Computed values

Compound  Space group  Theory  Volume [Å³ per atom]  measured
Rb3TaO4  P213  r²SCAN+rVV10  21.2  -
tetragonal ZrO₂  -  r²SCAN  11.3  volume 11.13 Å³/atom (diffraction)
HfInNaBr₆  R3, #146  r²SCAN+rVV10  31.0  -
D024 HfPt3  P63/mmc  r²SCAN  16.1  volume 15.83 Å³/atom (diffraction)